Simulation summary

## SrLaAuSTe2 (Cmcm, No. 63), (010)-oriented surface, film 14.4 angstroms in thickness
SevenNet-l3i5 (machine-learned potential) results
surface energy σ: 0.37 J m-2

## CeMnSi (P4/nmm), neutral Mn vacancy, 24-atom cell, from the pure elements
r2SCAN-L results
remark: doubtful: it includes the strain energy of another functional's geometry
formation energy: 0.96 eV

## Zn5STe4 (Imm2, No. 44), (100)-oriented surface, film 6.3 angstroms in thickness
vdW-DF2 results
CBM depth below vacuum: 4.04 eV

## Ag2SbS3 (Imm2, No. 44), (100)-oriented surface, film 9.2 angstroms in thickness
hybrid DFT (HSE06) results
computed VBM–CBM gap: 1.95 eV

## Li2NiIn (F-43m), Co substituting for Ni, 12.5% Co
TPSS results
DOS near EF (about ±0.4 eV): 0.498 states/eV per atom
spin polarization near the Fermi level: -8.70 %
total spin moment ms of the cell: 1.53 μ_B
largest single-site spin moment (m_max): 1.252 μ_B

## SnZrS3 (Pnma, No. 62), Ta-for-Zr substitution, substitution level 1/8
hybrid DFT (HSE06) results
computed largest energy gap near the Fermi level: 1.300 eV
computed HOMO-LUMO gap: 0.000 eV
measured: undoped SnZrS3 (Pnma): band gap = 1.16 eV (powder, optical measurement)

## LaAu2In2 (I4/mmm, No. 139), (100)-oriented surface, film 4.4 angstroms in thickness
DFT (PBEsol) results
surface energy σ: 0.98 J m-2

## Mo4ReS8Se2 (Cm, No. 8)
optB86b-vdW results
remark: doubtful: it includes the strain energy of another functional's geometry
ΔEf: -0.86 eV/atom